{"compound": "orthorhombic Ni4AgCu", "space_group": "Amm2", "method": "EAM (force field)", "bulk modulus [GPa]": 123}
{"compound": "tetragonal AgPtCuAl5", "space_group": "P4mm", "system": "-0.75% strain applied along the [001] axis", "method": "PBEsol", "volume [Å³ per atom]": 14.9}
{"compound": "monoclinic C6HI2N3O6", "space_group": "C2", "method": "rVV10", "volume [Å³ per atom]": 14.9}
{"compound": "TiIrSi", "space_group": "Pnma", "method": "r2SCAN", "density of states within about 0.4 eV of the Fermi level [states/eV per atom]": 0.608, "shear modulus (Hill average) [GPa]": 112.5, "Young's modulus (Hill average) [GPa]": 289.4, "Poisson's ratio (Hill average)": 0.286, "longitudinal speed of sound in a polycrystal [km/s]": 6.048, "transverse speed of sound in a polycrystal [km/s]": 3.311}
{"compound": "orthorhombic Ga4In4P5As3", "space_group": "Pmm2", "method": "PBEsol", "formation energy [eV per atom]": -0.26}
{"compound": "monoclinic CaIn2I4", "space_group": "C2/m", "method": "PBEsol", "mean distance from the In site to its 8 nearest neighbours [Å]": 3.491}
{"compound": "Ni2RhAl5", "space_group": "Imm2", "method": "BEEF-vdW", "density of states within about 0.2 eV of the Fermi level [states/eV per atom]": 0.330}
{"compound": "Zr2Co2Li", "space_group": "Immm", "system": "-3% uniaxial strain along [010]", "method": "optB86b-vdW", "remark": "doubtful: the average over energy may be far from the value at the Fermi level itself, and can even change the other way", "density of states within about 0.2 eV of the Fermi level [states/eV per atom]": 0.830}
{"compound": "Rb3CsAg2Bi2", "space_group": "Pm", "method": "PET-OMat-S (machine-learned potential)", "lowest optical phonon at the zone centre (negative if imaginary) [cm⁻¹]": 28.59}
{"compound": "monoclinic ZrSeTe", "space_group": "C2/m", "method": "rev-vdW-DF2", "volume [Å³ per atom]": 27.7}
{"compound": "rhombohedral ZrTa2SiC4", "space_group": "R3m", "method": "PET-OMat-S (machine-learned potential)", "formation energy [eV per atom]": -0.31}
{"compound": "tetragonal NpIr2Si2", "space_group": "P4/nmm", "system": "+0.75% strain applied along the [001] axis", "method": "r2SCAN", "remark": "not the ground state", "volume [Å³ per atom]": 16.8}
{"compound": "orthorhombic Ir3Fe3Pd", "space_group": "Cmcm", "system": "at 3 GPa", "method": "r2SCAN", "longest distance from Pd to its first shell of neighbours [Å]": 2.736, "change in volume [%]": -1.447}
{"compound": "monoclinic MnCrF5", "space_group": "C2/c", "method": "r2SCAN", "formation energy [eV per atom]": -3.00}
{"compound": "cubic GaSb", "system": "biaxial ε∥ = -2.4%, (001) plane", "method": "PBEsol", "remark": "doubtful: the gap is so narrow that the bands may be crossed or inverted", "computed smallest direct gap [eV]": 0.104, "experiment": "unstrained GaSb (zincblende, F-43m): band gap 0.81 eV (4 K)"}
{"compound": "SnSi4Ge4C", "space_group": "Cm", "system": "+2.25% biaxial strain in the (100) plane, other dimensions held", "method": "GFN1-xTB (tight binding)", "energy relative to the unstrained cell [meV/atom]": 11.76, "mean in-plane stress, positive in tension [GPa]": 3.842}
{"compound": "Mn4PAs3", "space_group": "Pm", "system": "+3.6% uniaxial strain along [001], other dimensions held", "method": "MACE-MPA-0 (machine-learned potential)", "energy relative to the unstrained cell [meV/atom]": 11.29, "uniaxial stress, positive in tension [GPa]": 6.708}
{"compound": "cubic Nb6NiAg", "space_group": "Pm-3", "method": "SevenNet-l3i5 (machine-learned potential)", "remark": "without LO-TO splitting", "highest zone-center phonon frequency [cm⁻¹]": 252}
{"compound": "ferrocene (C10H10Fe)", "space_group": "P21/c", "system": "at 4 GPa", "method": "HSE06+D3", "longest distance from Fe to its first shell of neighbours [Å]": 2.036, "change in volume [%]": -18.16}
{"compound": "tetragonal BaSrTi2O6", "space_group": "P4mm", "system": "biaxial ε∥ = +1.6%, (001) plane", "method": "PBEsol", "remark": "doubtful", "birefringence (extraordinary less ordinary index)": 0.002}
{"compound": "cubic Fe2Al3Sn", "space_group": "Fd-3m", "method": "SevenNet-l3i5 (machine-learned potential)", "longitudinal speed of sound in a polycrystal [km/s]": 5.354, "transverse speed of sound in a polycrystal [km/s]": 2.791, "elastic Debye temperature [K]": 375.5}
{"compound": "orthorhombic Ba3ZrTi2O9", "space_group": "Amm2", "system": "biaxial ε∥ = +1%, (001) plane", "method": "PBEsol", "mean electron effective mass [electron masses]": 0.68}
{"compound": "rhombohedral HfPd4Al3", "space_group": "R-3m", "system": "biaxial ε∥ = -3%, (0001) plane", "method": "MS-B86bl", "computed band gap [eV]": 0.00}
{"compound": "Sc2OsNi", "space_group": "P4/mmm", "method": "PET-OMat-S (machine-learned potential)", "bulk modulus [GPa]": 125}
{"compound": "orthorhombic InGaSSe", "space_group": "Pmn21", "method": "PBEsol", "remark": "doubtful: it relaxed to a cell whose proportions differ from the given one's by over 8%", "hole mass (harmonic mean over directions) [m_e]": 0.397}
{"compound": "monoclinic VMo2NbO8", "space_group": "P2/m", "system": "biaxial ε∥ = +1%, (100) plane", "method": "r2SCAN", "lattice constant a [Å]": 4.768, "lattice constant b [Å]": 2.826, "lattice constant c [Å]": 9.740, "density [g/cm³]": 5.868, "mean distance to the nearest neighbour [Å]": 1.962, "shortest distance from O to its first shell of neighbours [Å]": 1.923}
{"compound": "orthorhombic TiTaO4", "space_group": "Pnc2", "method": "PBEsol", "density of states within about 0.4 eV of the Fermi level [states/eV per atom]": 0.553, "spin polarisation near the Fermi level [%]": 54.23, "largest spin moment on one atom [μB]": 0.634}
{"compound": "monoclinic MnFe6", "space_group": "C2/m", "system": "+3% strain applied along the [010] axis", "method": "MACE-MPA-0 (machine-learned potential)", "remark": "not the ground state", "energy relative to the unstrained cell [meV/atom]": 2.781, "uniaxial stress, positive in tension [GPa]": 1.664}
{"compound": "hexagonal WMo2Se6", "space_group": "P-6m2", "system": "+3% biaxial strain parallel to (0001), zero out-of-plane strain", "method": "GFN1-xTB (tight binding)", "remark": "doubtful: it relaxed to a cell whose proportions differ from the given one's by over 8%", "hole mass (harmonic mean over directions) [m_e]": 0.670, "energy relative to the unstrained cell [meV/atom]": 18.05, "mean in-plane stress, positive in tension [GPa]": 4.534}
{"compound": "trigonal ScNb3C2P2", "space_group": "P3m1", "method": "HISS", "density of states within about 0.2 eV of the Fermi level [states/eV per atom]": 0.180}
{"compound": "tetragonal AlCrNi2C", "space_group": "P4/mmm", "method": "PBEsol", "net magnetic moment [μB per atom]": 0.13}
{"compound": "triclinic RbKAg2Cl6", "space_group": "P-1", "method": "PBEsol", "computed band gap [eV]": 0.00}